Computed values

GGA-PBEsol predicts that the calcium hafnium arsenide CaHfAs₂ (R3̄m, rhombohedral) (+0.5% equibiaxial strain in (0001)) has a strain normal to the (0001) plane of -0.428 %.

GGA-PBE predicts that delafossite LaCuO2 (R-3m) (+1.5% biaxial strain in the (0001) plane) has a calculated smallest direct gap of 2.416 eV.

LDA gives delafossite silver indium oxide (R3̄m, rhombohedral) (remark: without LO-TO splitting) a top optical phonon of 626 cm⁻¹. In the lab, AgInO2 (R-3m) shows a highest zone-centre phonon of 614 cm⁻¹ (3-layer polytype, powder, Raman).

GGA-PBE predicts that RbMnBr₃ (rubidium manganese bromide) (P6₃/mmc, hexagonal) (spin-restricted) has a lattice constant a of 7.469 Å, a lattice constant c of 5.938 Å, a density of 4.400 g/cm³ and a mean distance to the nearest neighbour of 2.745 Å. Experimentally, RbMnBr3 (CsNiCl3 type, P63/mmc) has a density of 4 g/cm³ (X-ray diffraction). Experimentally, RbMnBr3 (P63/mmc) has a = 7.56, c = 6.35 Å (diffraction).

GGA-PBEsol gives PbAl₂CGe (P3m1, trigonal) (remark: doubtful: it includes the strain energy of another functional's geometry) an energy of formation of 0.19 eV per atom.

LDA predicts that the Co-Au-In-Al compound Co₂Au₂In₃Al₃ (Pm, monoclinic) (+2.4% biaxial strain in (001), no Poisson relaxation) has an energy relative to the unstrained cell of 16.35 meV/atom and a mean in-plane stress, positive in tension of 5.993 GPa.

GGA-PBE gives FeZnTe2 (R3m) (remark: not the ground state) a net moment of 0.84 μB per atom.

GGA-PBE gives the manganese tin sulfide MnSnS₂ (C2/m, monoclinic) a net moment of 0.00 μB per atom.

GGA-PBE gives SnSi₂O₆ (C222, orthorhombic) (uniaxial strain ε = +3% along [010]) a volume of 16.6 Å³ per atom.

r²SCAN predicts that the cesium rubidium oxide CsRbO (F4̄3m, cubic) (-1.5% equibiaxial strain in (001)) has a volume of 27.6 Å³ per atom.

GGA-PBE gives cubic CaVO₃ (Pm3̄m, cubic) a volume of 11.0 Å³ per atom.

GGA-PBE predicts that corundum-type indium oxide (R3̄c, rhombohedral) has a density of 6.952 g/cm³, a mean distance to the nearest neighbour of 2.157 Å, a lattice constant a of 5.579 Å, a lattice constant c of 14.76 Å and a shortest distance from In to another atom of 2.157 Å. In experiments on it, the density is 7.3115 g/cm³ (α, corundum) and a = 5.487, c = 14.51 Å (α, corundum).

GGA-PBE gives the Ag-In compound AgIn₂ (I4/mmm, tetragonal) (at 0.5 GPa) a volume of 22.9 Å³ per atom. In experiments on AgIn2 (I4/mcm) at ambient pressure, the volume is 22.17 Å³/atom (diffraction).

PBE+D3(BJ) predicts that NaAgO4 (P2/m) (remark: doubtful: the average over energy may be far from the value at the Fermi level itself, and can even change the other way) has a density of states within about 0.2 eV of the Fermi level of 0.665 states/eV per atom.

GGA-PBE predicts that ordered Mg₀.₇₅Zn₀.₂₅O (Imm2, orthorhombic) (uniaxial strain ε = -1% along [100]) has a lowest optical phonon at the zone centre (negative if imaginary) of 161.0 cm⁻¹, a mean electronic relative permittivity of 3.344 and a long-wavelength refractive index (mean over directions) of 1.829.

GGA-PBEsol predicts that InN (indium nitride) (F4̄3m, cubic) (uniaxial strain ε = +2% along [111]) has a lowest optical phonon at the zone centre (negative if imaginary) of 440.9 cm⁻¹.

GFN1-xTB (tight binding) predicts that ordered Ge₀.₇₅Sn₀.₂₅ (Fm3̄m, cubic) has a volume of 18.2 Å³ per atom.

GGA-PBE gives the barium aluminum silicide BaAl₂Si₂ (Pnma, orthorhombic) (-2.25% equibiaxial strain in (001)) a lattice constant a of 9.867 Å, a lattice constant b of 4.166 Å, a lattice constant c of 11.04 Å, a density of 3.622 g/cm³, a mean distance to the nearest neighbour of 2.662 Å and a shortest distance from Si to its first shell of neighbours of 2.482 Å. As measured, BaAl2Si2 (Pnma) has a = 10.074, b = 4.226, c = 10.865 Å (10 K, diffraction, on the paper's own axes).

GGA-PBEsol predicts that the Hf-V-Mo compound HfVMo₂ (P2/m, monoclinic) has a bulk modulus of 198 GPa.

vdW-DF-cx predicts that Hg4MgTe5 (Imm2) has a volume of 34.1 Å³ per atom.

MACE-MPA-0 (machine-learned potential) gives the lead tin titanium oxide Pb₂SnTiO₆ (P4mm, tetragonal) (-2% equibiaxial strain in (001)) (remark: doubtful: it relaxed to a cell whose proportions differ from the given one's by over 8%) a volume of 15.0 Å³ per atom.

GGA-PBEsol gives the magnesium manganese zinc oxide Mg₂MnZnO₄ (P4mm, tetragonal) (remark: not the ground state) an energy of formation of -2.00 eV per atom.

GFN1-xTB (tight binding) gives ordered Ga₀.₅Al₀.₅P (P4̄m2, tetragonal) (+1% equibiaxial strain in (001)) an energy relative to the unstrained cell of 1.395 meV/atom and a mean in-plane stress, positive in tension of 1.007 GPa.

PBEsol+D3(BJ) gives InAlPAs (Pmm2, orthorhombic) a calculated band gap of 1.02 eV.